LiGaS2 [P-3m1] by PBE => cell volume per atom 16.8 Å³/atom; vs experiment: LiGaS2 (Pna21): volume = 20.01 Å³/atom (diffraction)
LuTiSeO$_6$ [P312, trigonal], external pressure of 4 GPa by SevenNet-l3i5 (machine-learned potential) => cell volume per atom 11.6 Å³/atom
Sn4C3Ge [P3m1] by PET-MAD-S 1.6 (machine-learned potential) => cell volume per atom 18.6 Å³/atom
Janus SnSSe [P3m1], at 0.5 GPa by PBE+D3(BJ) => cell volume per atom 23.6 Å³/atom
As2FeGaO6 [R3] by MACE-MPA-0 (machine-learned potential) => cell volume per atom 13.6 Å³/atom
Re$_2$MoO$_9$ [P4/mmm, tetragonal], +1.2% isotropic strain within the (001) plane by PET-MAD-S 1.6 (machine-learned potential) => cell volume per atom 13.6 Å³/atom
TiGeO$_4$ [Cmmm, orthorhombic] by r²SCAN => cell volume per atom 9.9 Å³/atom
Ru$_6$Ge$_2$Si [P$\bar{6}$, hexagonal] by SCAN => cell volume per atom 13.8 Å³/atom
ordered SrZr$_{0.5}$Ti$_{0.5}$O$_3$ [I4/m, tetragonal] by AM05+U => cell volume per atom 13.0 Å³/atom
HfNbNi$_2$ [P4/mmm, tetragonal] by PBE => cell volume per atom 15.3 Å³/atom
TaMo$_2$N$_3$ [P$\bar{3}$m1, trigonal], external pressure of 9 GPa by PET-OMat-S (machine-learned potential) (remark: doubtful: it relaxed to a cell whose proportions differ from the given one's by over 8%) => cell volume per atom 10.1 Å³/atom
ordered Al$_{0.5}$Ga$_{0.5}$P$_{0.75}$As$_{0.25}$ [Pm, monoclinic], external pressure of 0.5 GPa by PBEsol => cell volume per atom 20.8 Å³/atom